1. orthorhombic perovskite CoF3Na: r2SCAN+U average volume per atom 11.7 A^3/atom [measured: volume = 11.83 Å³/atom (293 K, diffraction)]
2. rhombohedral CdLa3NaO6 (R-3c): r2SCANh magnetic moment per atom 0.00 Bohr magnetons per atom
3. K2SrTa2O7 (I4/mmm): DFT (PBE) average volume per atom 14.8 A^3/atom [measured: volume = 14.42 Å³/atom (diffraction)]
4. La2Br2Cl (C2/m): r2SCAN+rVV10 average volume per atom 33.1 A^3/atom
5. LuCu3S3 (C2/m): DFT (PBE) average volume per atom 18.5 A^3/atom
6. tetragonal AuCs2F6Hg (I4/mmm): r2SCAN meta-GGA average volume per atom 19.9 A^3/atom
7. tetragonal In4Sr (I4/mmm): DFT (PBE) average volume per atom 30.4 A^3/atom
8. orthorhombic Ag2O4Se (Fddd): HSE06 hybrid DFT average volume per atom 15.3 A^3/atom [measured: volume = 14.60 Å³/atom (diffraction)]
9. UMgSn (P4/nmm): DFT (PBE) mass per unit volume 8.27 g/cm³, E_compound − E_competing phases 220 meV/atom, cohesive energy of the solid 3.56 eV atom⁻¹, DOS(EF) 1.93 per eV per atom
10. hexagonal Fe3NiSb4 (P63/mmc): r2SCAN meta-GGA magnetic moment per atom 0.25 Bohr magnetons per atom
11. tetragonal Cl5FeRb2 (P4/mmm): r2SCAN+U mass per unit volume 2.73 g/cm³
12. tetragonal HoO6OsSr2 (I4/m): r2SCAN meta-GGA (remark: 4f moments left out) magnetic moment per atom 0.00 Bohr magnetons per atom
13. orthorhombic MnO5Se2 (Pbcn): r2SCAN+U formation energy per atom -1.24 eV atom⁻¹
14. monoclinic BaSe4SnSr2 (Cm): r2SCAN meta-GGA mass per unit volume 4.78 g/cm³, cohesive energy of the solid 4.27 eV atom⁻¹
15. rhombohedral O3PdZn (R-3): vdW-DF-cx formation energy per atom -0.89 eV atom⁻¹
16. rhombohedral CaI8Sn3 (R-3m): HSE06 hybrid DFT calculated bandgap energy 2.45 eV
17. tetragonal AuCuLiPd (P4/nmm): r2SCAN meta-GGA magnetic moment per atom 0.00 Bohr magnetons per atom
18. orthorhombic CsFeMnS3 (C2221): DFT (PBE) formation energy per atom -0.85 eV atom⁻¹
19. γ-InSe (R3m): HSE06 hybrid DFT calculated direct band gap 1.15 eV [measured: smallest direct gap = 1.35 eV (rhombohedral)]
20. cubic Ga3Mn (Pm-3m): r2SCAN meta-GGA mass per unit volume 6.97 g/cm³, cohesive energy of the solid 2.97 eV atom⁻¹, DOS(EF) 0.427 per eV per atom
21. TaWSe4 (Pm): r2SCAN+rVV10 mass per unit volume 8.86 g/cm³, E_compound − E_competing phases 14 meV/atom, cohesive energy of the solid 5.35 eV atom⁻¹, DOS(EF) 0.43 per eV per atom [measured: W0.50Ta0.50Se2 (alloy, CdCl2 type, R-3m): density = 8.999 g/cm³ (powder, X-ray density)]
22. rhombohedral Al3O6Sc (R3): HSE06 hybrid DFT calculated bandgap energy 7.14 eV
23. rhombohedral Ba3Nb2O8 (R-3): HSE06 hybrid DFT calculated bandgap energy 6.17 eV
24. tetragonal BF5Pd (P4/n): r2SCAN meta-GGA average volume per atom 12.5 A^3/atom